First-principles data

Compound & Space group & System & Theory & Remark & Result & experiment \\
\hline
B2 MgAu & - & pressurized to 15 GPa & PET-MAD-S 1.6 (machine-learned potential) & - & atomic volume 15 A^3/atom & MgAu (Pm-3m) at ambient pressure: volume = 17.31 Å³/atom (diffraction) \\
Cd2ZnTe3 (cadmium zinc telluride) & No. 119 & uniaxial strain ∥ [001]: -3% & PBE+D3(BJ) & - & average electron effective mass 0.07 m_0 & - \\
Ni-Cd compound NiCd & No. 187 & - & LDA & - & DOS at EF 0.752 states/eV per atom & - \\
ZrS2 (zirconium sulfide) & - & sheet, biaxial strain ε∥ = +1% & PBEsol & - & conduction band minimum below the vacuum level 5.3 eV & - \\
W-Au-Al compound W2AuAl5 & No. 123 & - & PET-OMAD-S (machine-learned potential) & - & formation energy per atom -0.1 eV/atom & - \\
Fe-Co-In-Pb compound Fe2Co4InPb & No. 166 & - & SevenNet-0 (machine-learned potential) & without LO-TO splitting & top zone-centre optical mode 207 1/cm & - \\
Cr3RuAs4 & P2/m & - & r2SCAN & - & magnetic moment per atom 1.0 μB/atom & - \\
InB2N3 & No. 8 & - & PBE & - & atomic volume 11 A^3/atom & - \\